First-principles data

NiV2O6 [P-31m] was studied in PBE, where its computed energy gap equals 0.6 eV.
Within r2SCAN, FeNiP4 [P2_1, No. 4] is found to have a computed energy gap of 0.6 eV.
Within HSE06, LiBF4 [Cmcm, No. 63] is found to have a computed energy gap of 11.1 eV.
YbNi2H6 [P6/mmm, No. 191] was studied in r2SCAN, where its computed energy gap equals 0.0 eV.
Within HSE06, KAgSe [P6_3/mmc, No. 194] is found to have a computed energy gap of 1.1 eV.
Within r2SCAN+U+rVV10, V2O3(OH) [P2_1, No. 4] is found to have a computed energy gap of 0.4 eV.
Within DD-RSH-CAM with spin-orbit coupling, Cs2MgHgF6 [Fm-3m, No. 225] is found to have a computed energy gap of 8.4 eV.
Tl2Si2Te5 [C2/c, No. 15] was studied in HSE06, where its computed energy gap equals 1.2 eV.
AgBiI4 [P2/m] was studied in HSE06, where its computed energy gap equals 2.1 eV. In the lab, AgBiI4 (rudorffite, hexagonal setting, R-3m) shows a band gap of 1.72 eV (powder, UV-vis diffuse reflectance).
Within HSE06, Cs3AlH4I2 [P4/nbm, No. 125] is found to have a computed energy gap of 5.1 eV.
H3SBr [R3m, No. 160] was studied in rev-vdW-DF2, where its computed energy gap equals 4.3 eV.
Within r2SCAN+rVV10, PaO2F [P3m1, No. 156] is found to have a computed energy gap of 3.3 eV.
Within PBE, Ru5IrSi4 [P4mm, No. 99] (non-spin-polarized) is found to have a computed energy gap of 0.0 eV.
Within r2SCAN+U, Fr2UNpO6 [Fm-3m] is found to have a computed energy gap of 0.9 eV.
TlCdO2F [R-3m, No. 166] was studied in rev-vdW-DF2, where its computed energy gap equals 0.1 eV.
Within HSE06, OsSbS [P2_1/c, No. 14] is found to have a computed energy gap of 1.9 eV. Experimentally, it has a band gap of 1.2 eV (powder, 300 K, handbook value).